Compound; Space group; Case; Functional; Remark; Result; experiment
Al6 Ru1; Cmcm; Hg on the Al site (site 3 of 3), substitution level 1/24; PET-OMAD-S (machine-learned potential); -; ΔE_sub 0.72 eV; -
Co3 Ni1; Pm-3m; -; r2SCAN meta-GGA; -; "average DOS within approximately ±0.4 eV of the Fermi level 0.847 states/eV per atom; spin polarization around the Fermi energy -70.89 %; largest atomic spin magnetic moment 1.924 Bohr magnetons"; -
Cl4 Cs2 I2 Te1; I4/mmm; (101) slab, t_film = 18.8 Å; HSE06 hybrid DFT; -; "average nearest-neighbour interatomic distance 2.889 Å; z_max − z_min of the slab's atomic positions 17.01 Å; minimum nearest-neighbour distance 2.534 Å"; -
As1 In2 P1; Cm; -; SevenNet-l3i5 (machine-learned potential); -; volume 28.0 A^3/atom; -
Al3 N7 Sc4; Cm; neutral Sc-site vacancy (site 2 of 4), simulation box of 42 atoms; r2SCAN meta-GGA; doubtful: the moment doesn't fit the electron count, so bands are partly filled on this k-mesh; "total magnetic moment per cell 1.305 Bohr magnetons; largest atomic spin magnetic moment 0.463 Bohr magnetons"; -
K1 Lu1 O2; P63/mmc; neutral H at an interstitial site, simulation box of 32 atoms; HSE06 hybrid DFT; -; "calculated maximum bandgap in the neighbourhood of the Fermi energy 3.896 eV; calculated energy separation between the highest filled and lowest empty states 0.684 eV; total magnetic moment per cell 1 Bohr magnetons; largest atomic spin magnetic moment 0.097 Bohr magnetons"; -
Br1 Cl2 Mn1 Rb1; I4/mcm; -; PBEsol+DMFT; -; "maximum dynamically screened moment of a d shell in the paramagnetic state 4.857 Bohr magnetons; largest instantaneous d-shell moment m_inst 4.871 Bohr magnetons"; -
Be1 Na1 P1; P63/mmc; (11-20) slab, t_film = 7.3 Å; SOGGA; -; E_vac − E_CBM 2.90 eV; -
Nb3 Ta1 Ti2; P-1; (010) slab, t_film = 16.0 Å; SOGGA; -; average DOS within approximately ±0.2 eV of the Fermi level 1.464 states/eV per atom; -
BiTaO4; P-1; Ni substituting for Bi (site 2 of 2), 25% Ni; PBEsol+DMFT; -; "maximum dynamically screened moment of a d shell in the paramagnetic state 1.079 Bohr magnetons; largest instantaneous d-shell moment m_inst 1.373 Bohr magnetons"; -
B4 Mo1 Ta3 W4; Amm2; -; r2SCAN meta-GGA; -; mean Mo–neighbor distance (15 nearest neighbors) 2.815 Å; -
PdAgZn2; Fm-3m; (110) surface, 10.8 Å film; DFT-LDA; -; average DOS within approximately ±0.2 eV of the Fermi level 0.344 states/eV per atom; -
C5 Hf1 Ta5; C2/m; neutral B at an interstitial site, simulation box of 33 atoms; r2SCAN meta-GGA; -; average DOS within approximately ±0.4 eV of the Fermi level 0.284 states/eV per atom; -
Co1 Ni2 Te2; Ibam; (110) slab, t_film = 10.3 Å; GGA-PBEsol; -; WF 4.42 eV; -
B1 Ga1 Mn1; Cmmm; (110) slab, t_film = 11.1 Å; HSE06 hybrid DFT; -; WF 4.44 eV; -
Fe2 O7 Sr3; I4/mmm; -; BEEF-vdW; -; "average DOS within approximately ±0.4 eV of the Fermi level 0.287 states/eV per atom; spin polarization around the Fermi energy -36.19 %; largest atomic spin magnetic moment 2.734 Bohr magnetons"; ordered moment 3.58 μB (for Fe, give or take 0.11, the in-plane moment of an elliptical helix, smaller along c, at 10 K, by neutron diffraction, on a single crystal)
Se1 Sn2 Te2; R-3m; -; HSE06 hybrid DFT; -; calculated Eg 0.00 eV; -
S1 Te1 Ti1; P2/m; two-dimensional (2D) nanosheet, 1-layer slab; DFT-LDA; -; ΔEf -1.09 eV atom⁻¹; -
Nb1 Si1 Ti1; P-62m; (10-10) slab, t_film = 17.6 Å; HISS+SOC; -; average DOS within approximately ±0.2 eV of the Fermi level 0.336 states/eV per atom; -
nickel disilicide (NiSi2); Fm-3m; Cu on the Si site, substitution level 1/32; AM05; doubtful; average DOS within approximately ±0.4 eV of the Fermi level 0.286 states/eV per atom; -
Ag5 Al3; -; (100) surface slab, ~9 Å slab cut parallel to {103} of the tetragonal parent structure, with Pd occupying the outermost Ag sites; r2SCAN meta-GGA; doubtful; average DOS within approximately ±0.2 eV of the Fermi level 0.366 states/eV per atom; -
Si3 Sn1; Pmmn; -; HSE06 hybrid DFT; -; calculated Eg 0.82 eV; -
Au2 Cu1 Te4; C2/m; -; GGA-PBEsol; -; volume 23.5 A^3/atom; -
antifluorite potassium hexabromoiridate; -; (111) slab, t_film = 5.9 Å; DFT-LDA; -; average DOS within approximately ±0.2 eV of the Fermi level 1.189 states/eV per atom; -
Au3Cu; C2/m; -; r2SCAN meta-GGA; -; average DOS within approximately ±0.4 eV of the Fermi level 0.288 states/eV per atom; -
Cd5 S2 Se3; I-4m2; neutral Cd-site vacancy (next to 4 Se), simulation box of 30 atoms; r2SCAN meta-GGA; -; "mean outward NN displacement Δr around the defect -0.200 Å; largest displacement of a host atom 0.207 Å"; -
Al1 In2 Mg9; P4/mmm; Ca on the Mg site (site 1 of 4), substitution level 1/36; optB88-vdW; -; average DOS within approximately ±0.4 eV of the Fermi level 0.413 states/eV per atom; -
Sr2AuP; R3m; -; HSE06 hybrid DFT; -; "unit-cell parameter a 4.450 Å; unit-cell parameter c 22.72 Å; volumetric mass density 5.155 g/cc; average nearest-neighbour interatomic distance 3.096 Å; mean Sr–neighbor distance (6 nearest neighbors) 3.204 Å"; -
pyrochlore Lu2Zr2O7; Fd-3m; -; GGA-PBEsol; -; volume 12.6 A^3/atom; -
In1 O1 Sc3; R-3m; P on the O site, substitution level 1/7; r2SCAN meta-GGA; -; average DOS within approximately ±0.4 eV of the Fermi level 0.681 states/eV per atom; -
Fe4 Mn1 O8 Zn1; F-43m; -; r2SCAN meta-GGA; -; "average DOS within approximately ±0.4 eV of the Fermi level 0.308 states/eV per atom; spin polarization around the Fermi energy 40.00 %; largest atomic spin magnetic moment 4.212 Bohr magnetons"; -
Ag2 Fe1 K1 O8 V2; P-3; neutral K on the Ag site, simulation box of 42 atoms; r2SCAN+rVV10; not the ground state; "calculated maximum bandgap in the neighbourhood of the Fermi energy 1.595 eV; calculated energy separation between the highest filled and lowest empty states 1.595 eV"; -